We ran HSEsol on Nd3Si6N11 (P4bm) and found that its volume is 12.1 Å^3/atom.

When LiBiSeI2 (P3m1) is calculated with r²SCAN+D4, the volume is 34.0 Å^3/atom.

When Na2Ca3Co8Ge8 (I4/mmm) is calculated with r²SCAN+rVV10, the volume is 16.2 Å^3/atom.

When Mn5Ir4B24 (P2/m) is calculated with r²SCAN, the volume is 8.1 Å^3/atom.

We ran r²SCAN+rVV10 on alpha-Al4SiC4 and found that its volume is 11.2 Å^3/atom. When Al4SiC4 (P63mc) is measured, the volume is 11.20 Å³/atom (298 K, diffraction).

When TiRh3Al2 (Immm) is calculated with r²SCAN, the volume is 13.8 Å^3/atom.

When GeWO5 (P4/n) is calculated with r²SCAN+U+rVV10, the volume is 11.9 Å^3/atom.

We ran r²SCAN+rVV10 on CsBa2Sr(CN2)(N3)F4 (Cmme) and found that its volume is 18.0 Å^3/atom.

When PbSnF4 (P4/mmm) is calculated with r²SCAN, the volume is 16.9 Å^3/atom.

When TlMg3Hg4Cd8S16 (P-42m) is calculated with HSEsol, the volume is 24.6 Å^3/atom.

We ran r²SCAN on anti-Ruddlesden-Popper Sr4Sb2O (I4/mmm) and found that its volume is 30.6 Å^3/atom.

When ZnScInSnO6 (R3) is calculated with r²SCAN, the volume is 11.8 Å^3/atom.

We ran r²SCAN+rVV10 on Ga13As5O32 (P-1) and found that its volume is 10.0 Å^3/atom.

We ran r²SCAN+rVV10 on Ni4Ga3Sb (Im-3m) and found that its volume is 12.9 Å^3/atom.

When Hf8W4C11 (P63/mmc) (no spin) is calculated with r²SCAN, the volume is 12.0 Å^3/atom.

We ran r²SCAN+rVV10 on MnW5Se12 (P-62m) and found that its volume is 20.6 Å^3/atom.

We ran r²SCAN on CsTa18Nb4S4 (P4/mmm) and found that its volume is 19.6 Å^3/atom.

When NaW2O5(AsO4) (P212121) is calculated with r²SCAN, the volume is 13.6 Å^3/atom.

When Pt6CuGa (Fm-3m) is calculated with r²SCAN, the volume is 14.7 Å^3/atom.

When Sc3ZrN4 (Cmmm) is calculated with r²SCAN, the volume is 11.5 Å^3/atom.

We ran r²SCAN+rVV10 on CsMgBi (Pnma) and found that its volume is 35.3 Å^3/atom.

We ran r²SCAN on HfAs2 (Pnma) and found that its volume is 18.7 Å^3/atom.

We ran r²SCAN+rVV10 on KMgSn (P4/nmm) (no spin) and found that its volume is 32.6 Å^3/atom.

When Y11ThTa3TcO28 (P2) is calculated with PBE0, the volume is 13.2 Å^3/atom.